- Ca4IrRhAg2N2 (space group I4/mmm): SOGGA11 average volume per atom 20.2 Å³ per atom
- Si₂S₃O (space group C2), (010)-plane biaxial strain: +3%: r²SCAN average volume per atom 21.6 Å³ per atom
- Ce2O2Se (space group P-3m1): GGA-PBEsol average volume per atom 18.5 Å³ per atom
- ZrHfO4 (space group I41/a): GGA-PBEsol average volume per atom 11.0 Å³ per atom
- delta-Pd2Al3 (space group P-3m1), at 3 GPa: HSE average volume per atom 15.6 Å³ per atom
- LaAuSe₂ (space group Pnnm), (010)-plane biaxial strain: -3%: r²SCAN average volume per atom 28.1 Å³ per atom
- BeO (space group P6₃/m), at a pressure of 3 GPa: SG4 average volume per atom 8.0 Å³ per atom [lab value: BeO (P63mc) at ambient pressure: volume = 6.90 Å³/atom (diffraction)]
- YNi₃Cu₂ (space group P6/mmm): vdW-DF3-opt2 average volume per atom 13.6 Å³ per atom